orthorhombic GeS [Pnma] was studied in LDA, where its electron effective mass equals 0.25 m₀.

Ga2TeS [Ima2] was studied in TPSS (remark: doubtful: it includes the strain energy of another functional's geometry), where its ΔEf equals -0.35 eV/atom.

Within r2SCAN+D3(BJ)-ATM, VNCl [Cmmm] (at 6 GPa) is found to have a total magnetic moment per atom of 0.21 μ_B/atom.

CdCu2O3 [P3m1] (-1.6% biaxial strain parallel to (0001)) was studied in SevenNet-l3i5 (machine-learned potential), where its strain-induced change in total energy equals 3.088 meV atom⁻¹ and its direction-averaged in-plane stress σip (positive for tension) equals -2.267 GPa.

Within PBEsol, CsCl-type MgSc (under uniaxial strain of -1% in the [110] direction) is found to have a DOS near EF (about ±0.2 eV) of 1.238 states/eV per atom, a ⟨vF⟩ of 3.004 10⁵ m/s, a strain-induced change in total energy of 0.356 meV atom⁻¹ and a uniaxial tensile stress (negative in compression) of -0.571 GPa.

In3P2As [Pmm2] (-2% biaxial strain parallel to (001)) was studied in PBE0, where its computed band gap equals 1.68 eV.

NiFe [Pm-3m] was studied in r2SCAN+rVV10, where its ΔEf equals 0.04 eV/atom.

Within r²SCAN, MnFePtNi [Pmmm] (+0.8% uniaxial strain along [100]) is found to have a DOS near EF (about ±0.2 eV) of 0.514 states/eV per atom, a ⟨vF⟩ of 4.800 10⁵ m/s, a DOS spin polarization near EF of -38.44 % and a highest spin moment of any atom of 3.831 Bohr magnetons.

Be [P63/mmc] was studied in PBEsol, where its lattice parameter a equals 2.261 Å, its c lattice constant equals 3.551 Å, its density equals 1.903 g cm⁻³ and its mean nearest-neighbor separation equals 2.204 Å. Experimentally, it has a = 2.286, c = 3.583 Å (hcp, 291 K) and a density of 1.84 g/cm³ (α, hexagonal).

SbTe2I [Pmma] was studied in PBEsol, where its density equals 5.998 g cm⁻³, its mean nearest-neighbor separation equals 2.888 Å, its lattice parameter a equals 11.55 Å, its unit-cell parameter b equals 4.259 Å, its c lattice constant equals 5.673 Å and its average distance from the Sb site to its 4 nearest neighbors equals 3.055 Å.

Sr2SbCl [P3m1] was studied in r²SCAN, where its computed band gap equals 1.54 eV.

Within rev-vdW-DF2, TlI [Cmcm] is found to have a ΔE relative to the CsCl-type structure of -8.39 meV atom⁻¹.

Within PBEsol, GaAl2B2N5 [R3m] is found to have a density of 4.050 g cm⁻³, a mean nearest-neighbor separation of 1.696 Å, a lattice parameter a of 2.917 Å, a c lattice constant of 35.95 Å and an average distance from the Ga site to its 4 nearest neighbors of 1.887 Å.

1T-TiSe2 (+0.5% biaxial strain parallel to (0001)) was studied in vdW-DF-cx, where its lowest ω_opt(Γ) (< 0 if imaginary) equals 134.9 cm-1.

Within PBE+D3(BJ), VReS4 [P-6m2] (+3% biaxial strain parallel to (0001)) is found to have a strain component in the direction normal to (0001) of -0.610 %.

Within WC, HfZr3O8 [Amm2] is found to have a computed band gap of 4.10 eV.

Within r²SCAN, HfMn [Pm-3m] (remark: doubtful: the cell isn't fully relaxed) is found to have an average volume per atom of 15.9 Å³ per atom.

YCd4BiO4 [P4/mmm] was studied in PBE, where its c44 equals 26.66 GPa and its longitudinal wave speed cL in a polycrystal equals 3.700 km s⁻¹.

wurtzite GaAs [P63mc] (under uniaxial strain of +1.5% in the [0001] direction) was studied in r²SCAN, where its computed minimum direct energy gap equals 0.798 eV. In experiments on unstrained GaAs (F-43m), the band gap is 1.4 eV (300 K).

Within PBEsol, MgCd3S2Se2 [P3m1] is found to have an electron effective mass of 0.11 m₀.

Cd3SeTe2 [P3m1] was studied in PET-OMAD-S (machine-learned potential), where its average volume per atom equals 32.1 Å³ per atom.

Within AM05, HfZr2TiO8 [Pmm2] (remark: doubtful: it includes the strain energy of another functional's geometry) is found to have a ΔEf of -3.32 eV/atom.

SmMn2Si2 [I4/mmm] ((001) biaxial strain, ε∥ = -3%, ε⊥ = 0) was studied in MACE-MPA-0 (machine-learned potential), where its lowest ω_opt(Γ) (< 0 if imaginary) equals 158.2 cm-1.

Within PBE, B2 RuZr [Pm-3m] is found to have a density of 9.135 g cm⁻³, a mean nearest-neighbor separation of 2.832 Å, a lattice parameter a of 3.270 Å and an average distance from the Zr site to its 8 nearest neighbors of 2.832 Å. In experiments on it, a = 3.253 Å (diffraction).